| Compound | Symmetry | Case | Method | Remark | Result | observed |
|---|---|---|---|---|---|---|
| Y3GaS6 | Cmc21 | - | r²SCAN | - | theoretical band gap 2.5 eV | band gap 2.88 eV (powder, optical absorption edge) |
| Mg3BN3 | P63/mmc | Ti substituting for Mg (3-fold site), 1 in 24 | r²SCAN | doubtful: the run may have ended in a false, metastable or unconverged electronic or spin state | substitution energy 0.6 eV | - |
| Y2WO6 | P42/mnm | Nb substituting for W, 1 in 4 | GGA-PBEsol | doubtful | total spin magnetic moment of the cell 0.182 μB; maximum local spin moment 0.037 μB | - |
| Hg$_3$CdSe$_2$Te$_2$ | Cm, monoclinic | - | PET-OMat-S (machine-learned potential) | - | V/N 34 Å³/atom | - |
| Zr$_3$Pd$_4$ | R$\bar{3}$, rhombohedral | Li substitutional on Pd ($\mathrm{Li_{Pd}}$) (site 2 of 3), on 1 of 16 sublattice sites | r2SCAN+rVV10 | - | substitution energy 1.2 eV | - |
| Cr2TeO6 | - | (001) film, about 9 Å thick | GGA-PBEsol | - | ionization energy 6.4 eV | - |
| Sr4Zn3SF13 | P1 | far pair | MACE-MPA-0 (machine-learned potential) | - | defect–defect interaction energy (negative if attractive) -0.058 eV | - |
| Cd$_3$ZnS$_3$Se | Amm2, orthorhombic | - | r2SCAN+rVV10 | - | theoretical largest eigenvalue gap in the neighborhood of the Fermi level 1.221 eV; theoretical occupied-unoccupied gap 1.221 eV | - |
| Y$_3$Cu$_2$Zn$_4$ | - | (001) film, thickness ≈ 8 Å, indices referred to the ordered cell, La substituted for the outermost Y | HSE | - | density of electronic states g(E) within roughly 0.2 eV on either side of the Fermi level 0.777 states/eV per atom | - |
| Sn2HfSiO6 | R3 | neutral Hf vacancy, 40-atom cell | HSE | - | theoretical largest eigenvalue gap in the neighborhood of the Fermi level 2.378 eV; theoretical occupied-unoccupied gap 0.000 eV | - |
| Hf$_2$ZrNi$_4$Si$_4$ | C2/m, monoclinic | neutral Ni on the Si site ($\mathrm{Ni_{Si}}$) (9-fold site), 33-atom supercell, referenced to the pure elements | r²SCAN | - | formation enthalpy 1.8 eV | - |
| AgCuIn$_4$ | Cccm, orthorhombic | neutral Ag on the Cu site ($\mathrm{Ag_{Cu}}$), 36-atom simulation cell | r²SCAN | - | density of electronic states g(E) within roughly 0.4 eV on either side of the Fermi level 0.335 states/eV per atom | - |